When MoTi₄Ge₃ (space group P6₃22, #182) is calculated with DFT (r2SCAN), the compression modulus is 155 GPa. When gold in an interstitial position (Auᵢ) in Al₂Fe₃Si₃ (space group P1̄, #2) is calculated with r2SCAN, against HSE06's band edges, the donor depth below Ec is 0.54 eV and the min(ET − EV, EC − ET) for the deepest defect level is 0.46 eV. When Al₂Sr₃O₆ (space group R3̄c, #167) is calculated with DFT (r2SCAN), the compression modulus is 103 GPa. We ran HSE06, as a correction to r2SCAN+rVV10 on a SnZrO₄(1 1 1̄) slab (space group P2/c, #13) (remark: about 0.5 eV less on a face of like energy) and found that its HSE06 ionization potential is 8.52 eV and its electron affinity χ of the lowest-energy surface calculated with HSE06 is 3.24 eV. When Ga₃CuAs₂Te₂ (space group Fmm2, #42) is calculated with HSE06+D3, the net spin moment is 0.00 Bohr magnetons per atom. We ran DFT (r2SCAN) on a neutral Fe vacancy in ZrFeIr (space group Imma) (Fe-rich) and found that its E_form is 2.16 eV. We ran DFT (r2SCAN) on Ru₃Sr₂O₁₀ (space group P1̄, #2) and found that its net spin moment is 0.00 Bohr magnetons per atom. As measured, Hg0.8Cd0.2Te (alloy, F-43m) has a band gap of 0.16 eV (298 K, optical absorption). We ran hybrid DFT (HSE06) on Hg4CdTe5 (space group P3m1) and found that its theoretical band-gap energy is 0.18 eV. We ran DFT (r2SCAN) on CuPd₄ (space group I4/m, #87) and found that its ρ is 11.33 g/cm^3, its crystal binding energy relative to isolated atoms is 4.09 eV per atom and its total density of states (TDOS) at EF is 0.966 per eV per atom. We ran DFT (r2SCAN) on an ordered In₀.₇₅Ga₀.₂₅P(1 0 0) slab (space group P4̄3m, #215) (remark: on (100), next to In and P) and found that its r2SCAN H₂(g) dissociative chemisorption barrier is 0.567 eV, its final-state energy for H₂ dissociation onto adjacent sites (r2SCAN) is -0.45 eV and its DFT-r2SCAN transition-state energy for bond cleavage in H₂ is 0.57 eV. When an isolated Si solute atom in Hf₅BN₄ (space group I4/m, #87) is calculated with DFT (PBEsol), the N-site substitutional solution enthalpy of Si is 1.88 eV, the E_sol(Si_N) at the solubility limit is 3.78 eV and the ΔV per Si-for-N substitution is 13.4 Å³. When Ba16LaSc7Mo8O48 (space group I4/mmm) is calculated with r2SCAN+U (remark: the magnetic order is undecided), the net spin moment is 0.05 Bohr magnetons per atom. We ran r2SCAN+rVV10 on CoHg₈Ag₈Sb₇Se₁₆ (space group P1, #1) and found that its maximum local magnetic moment is 2.36 μB, its magnetic polarization J is 0.00 T, its absolute spin polarisation at the Fermi level is 0.00 % and its lowest energy among non-FM spin configurations, referenced to FM is -5 meV per magnetic atom. We ran a hybrid's calculation of manganese's light (HSE06 ΔSCF on r2SCAN+U's structure, scaled to measurement) on MgCdS2 (space group P-4m2) and found that its Mn²⁺ emission energy is 2.166 eV. When Zr₃NaTe₆ (space group P3̄1m, #162) is calculated with r2SCAN+rVV10, the V/N is 31.7 Å3/atom. We ran DFT (r2SCAN) on Ca4Ni3C4N (space group C2/m) and found that its V/N is 15.3 Å3/atom. When Sc2GeSe4 (space group Fd-3m) is calculated with HSEsol, the net spin moment is 0.00 Bohr magnetons per atom. When ZrPbO₄ (space group I4₁/a, #88) is calculated with r2SCAN+rVV10, the formation enthalpy is -2.38 eV per atom. We ran DFT (r2SCAN) on Ga₃O₃N (space group Imm2, #44) and found that its theoretical band-gap energy is 1.51 eV. When the (01-12) surface of corundum-type Ti2O3 (space group R-3c) (sites: 1) is calculated with RPA, on RPBE's structures, the adsorption energy ΔE_ads of H at the random-phase approximation (RPA) level is 0.19 eV. We ran DFT (r2SCAN) on CaSn2O5 (space group Cmcm) and found that its net spin moment is 0.00 Bohr magnetons per atom. We ran HSE06, as a correction to r2SCAN+rVV10 on a La₂SrO₄(1 0 0) slab (space group Fd3̄m, #227) and found that its HSE06 ionization potential is 5.28 eV and its electron affinity χ of the lowest-energy surface calculated with HSE06 is 0.10 eV. We ran r2SCANh on LiIn(CN2)2 (space group Pbcn) and found that its net spin moment is 0.00 Bohr magnetons per atom. When a SnLa₂CaO₆(101̄4) slab (space group R3̄, #148) is calculated with DFT (r2SCAN) (remark: perhaps lowered by a distortion), the specific surface energy is 0.96 J m-2. We ran r2SCAN+rVV10 on a Mo₂N(1 0 1) slab (space group I4₁/amd, #141) and found that its specific surface energy is 2.69 J m-2. We ran DFT (r2SCAN) on SiTe (space group Cmc2₁, #36) and found that its net spin moment is 0.00 Bohr magnetons per atom. We ran r2SCAN+U on Zn3CoFe8O16 (space group R3m) and found that its shear modulus G is 74 GPa and its elastic modulus is 196 GPa. When a Be₃Ru(0 0 1) slab (space group I4/mmm, #139) is calculated with DFT (r2SCAN), the specific surface energy is 2.54 J m-2. When V₃Ti₃Cr₂Li₄O₁₆ (space group Cm, #8) is calculated with r2SCAN+U, the theoretical band-gap energy is 0.72 eV. When PbNiCe (space group Pnma, #62) is calculated with DFT (r2SCAN), the compression modulus is 70 GPa. We ran hybrid DFT (HSE06) on Bi₃LuO₆ (space group R3̄, #148) and found that its theoretical direct band gap is 3.68 eV, its theoretical fundamental gap including spin–orbit effects is 3.37 eV, its ρ is 8.68 g/cm^3 and its signed distance to the hull of all other phases (positive above) is 66 meV per atom. Measurements on ZnSe (F-43m) find a density of 5.262 g/cm³ (cubic, single crystal, 298 K) and a cohesive energy of 119.2 kcal/mol (atomization energy per formula unit). When zinc-blende ZnSe (space group F-43m) is calculated with DFT (r2SCAN), the ρ is 5.27 g/cm^3 and the crystal binding energy relative to isolated atoms is 2.85 eV per atom.